Calculated properties

- trigonal hafnium vanadium aluminum carbide (Hf3VAl2C2) [P3m1]: r²SCAN atomic volume 15.3 Å³/atom
- BaCu2Se2 [P-3m1]: HSE06 atomic volume 23.1 Å³/atom; vs measured: BaCu2Se2 (Pnma): volume = 21.78 Å³/atom (diffraction)
- orthorhombic intermetallic Hf3TiIn [Imm2], +3% uniaxial strain along [100]: PBEsol atomic volume 20.6 Å³/atom
- Cd2SeTe [I-42d]: PBEsol atomic volume 31.1 Å³/atom
- cubic platinum zinc silicide (PtZnSi) [F-43m]: vdW-DF-cx atomic volume 16.4 Å³/atom
- Na2SrSnBr6 [R3]: PBEsol atomic volume 32.5 Å³/atom
- monoclinic zinc cadmium oxide (ZnCdO4) [P21/c]: PBEsol atomic volume 10.9 Å³/atom
- rhombohedral francium iron fluoride (FrFeF6) [R-3m]: PBEsol (remark: doubtful: two programs disagree under PBEsol) atomic volume 18.0 Å³/atom
- tetragonal intermetallic TiIr2In [P4/mmm]: PET-OMat-S (machine-learned potential) atomic volume 16.1 Å³/atom
- monoclinic Sc6As2PSe3 [C2/m]: SG4 atomic volume 19.4 Å³/atom
- orthorhombic intermetallic Nb2Co [Fmmm]: PBEsol atomic volume 15.0 Å³/atom
- monoclinic Zr2N2O [C2/m]: HSE06 atomic volume 14.6 Å³/atom
- monoclinic La4GePTe2 [P2/m]: HSE06 atomic volume 31.5 Å³/atom
- monoclinic Al2Se2S [Cm]: PET-MAD-S 1.6+D3(BJ) (machine-learned potential) atomic volume 21.6 Å³/atom
- orthorhombic intermetallic FeCo [Amm2]: MACE-MPA-0 (machine-learned potential) atomic volume 11.6 Å³/atom; vs measured: FeCo (Pm-3m): volume = 11.66 Å³/atom (diffraction)
- monoclinic SnCd3STe3 [Pm]: N12 atomic volume 27.4 Å³/atom
- rhombohedral strontium fluorotitanate (SrTiF6) [R-3m]: rev-vdW-DF2 atomic volume 13.2 Å³/atom
- orthorhombic intermetallic MgScPt [Cmcm], -4.5% biaxial strain in the (001) plane: PBEsol atomic volume 17.6 Å³/atom
- hexagonal SiGe [P63mc], +1% biaxial strain in the (10-10) plane: PBE0-1/3 atomic volume 21.5 Å³/atom
- tetragonal intermetallic NbNi [P4/nmm]: r2SCAN+rVV10 atomic volume 14.3 Å³/atom
- Ta5Ru [C2/m], -1.5% uniaxial strain along [010]: PET-OMat-S (machine-learned potential) atomic volume 17.4 Å³/atom
- monoclinic K4InI3Br2 [C2/m], +3% uniaxial strain along [010]: r²SCAN atomic volume 42.0 Å³/atom
- tetragonal YSbO4 [I41/amd]: MACE-MPA-0 (machine-learned potential) atomic volume 15.2 Å³/atom
- cubic Laves phase LaIr2: optB88-vdW atomic volume 19.4 Å³/atom; vs measured: volume = 18.92 Å³/atom (diffraction)